Computed values

1. spinel Tm2CdS4: vdW-DF3-opt2 volume 24.3 Å³ per atom
2. Heusler Pd2HfAl (Fm-3m): PET-OMATPES (a learned potential that was trained on r²SCAN), at its own relaxed structure and not DFT's volume 16.2 Å³ per atom
3. gupeiite (triiron silicide): BEEF-vdW volume 11.1 Å³ per atom; vs measured: volume = 11.24 Å³/atom (diffraction)
4. LaCuOSe (P4/nmm): revPBE volume 18.9 Å³ per atom; vs measured: volume = 18.19 Å³/atom (diffraction)
5. AgBiP2S6 (P-1, triclinic): revPBE+D3 volume 20.4 Å³ per atom; vs measured: volume = 21.67 Å³/atom (293 K, diffraction)
6. beta-germanium disulphide: optB86b-vdW volume 25.7 Å³ per atom; vs measured: volume = 25.78 Å³/atom (diffraction)
7. monoclinic tungsten(IV) oxide: BLYP volume 11.7 Å³ per atom; vs measured: volume = 11.09 Å³/atom (diffraction)
8. Rb3Nb2AsSe11 (Cc, monoclinic): DFT (r2SCAN) volume 30.6 Å³ per atom; vs measured: volume = 29.12 Å³/atom (diffraction)
9. bismuth tetrathiophosphate (Ibca, orthorhombic): optB88-vdW volume 24.3 Å³ per atom; vs measured: volume = 24.13 Å³/atom (diffraction)
10. Co3S4 (Fd-3m): DFT (r2SCAN) volume 15.1 Å³ per atom; vs measured: volume = 14.91 Å³/atom (diffraction)
11. K3CdB5O10 (P2_1/c, monoclinic): r²SCAN+rVV10 (remark: it relaxed far from the starting structure) volume 13.1 Å³ per atom; vs measured: volume = 13.75 Å³/atom (296 K, diffraction)
12. NaTl-type LiIn: AM05 volume 19.6 Å³ per atom; vs measured: volume = 19.53 Å³/atom (diffraction)
13. zincblende cadmium(II) selenide (F-43m, cubic): OFR2 volume 28.1 Å³ per atom; vs measured: CdSe (P63mc): volume = 28.05 Å³/atom (diffraction)
14. CsCl-type LuPd (Pm-3m, cubic): r²SCANh volume 20.0 Å³ per atom; vs measured: volume = 19.91 Å³/atom (diffraction)
15. Co2VGa (Fm-3m): rev-vdW-DF2 volume 11.7 Å³ per atom; vs measured: volume = 12.08 Å³/atom (diffraction)
16. colquiriite lithium calcium aluminium fluoride: r²SCAN+D3 volume 11.4 Å³ per atom; vs measured: volume = 11.57 Å³/atom (diffraction)
17. lithium trihydrogen selenite (Pc, monoclinic): DFT-LDA volume 9.8 Å³ per atom; vs measured: volume = 10.82 Å³/atom (diffraction)
18. h-yttrium manganate (P6_3cm, hexagonal): HSE06+D3 volume 12.1 Å³ per atom; vs measured: volume = 12.49 Å³/atom (diffraction)
19. alpha-GeTe (R3m): r²SCAN+rVV10, at 300 K with vibrations volume 27.5 Å³ per atom; vs measured: GeTe (Fm-3m): volume = 27.16 Å³/atom (diffraction)
20. PtHg (P4/mmm, tetragonal): revTPSS volume 17.1 Å³ per atom; vs measured: volume = 16.88 Å³/atom (diffraction)
21. trinickel boride (Pnma, orthorhombic): PBE+D3 volume 9.2 Å³ per atom; vs measured: volume = 9.48 Å³/atom (293 K, diffraction)
22. Hg3Se2Br2 (C2/m): hybrid DFT (HSE06) volume 31.7 Å³ per atom; vs measured: volume = 28.79 Å³/atom (diffraction)
23. α-trilithium borate: DFT-LDA volume 8.2 Å³ per atom; vs measured: volume = 8.74 Å³/atom (diffraction)
24. ilmenite sodium metabismuthate (R-3, rhombohedral): r²SCAN0 volume 13.9 Å³ per atom; vs measured: volume = 14.31 Å³/atom (diffraction)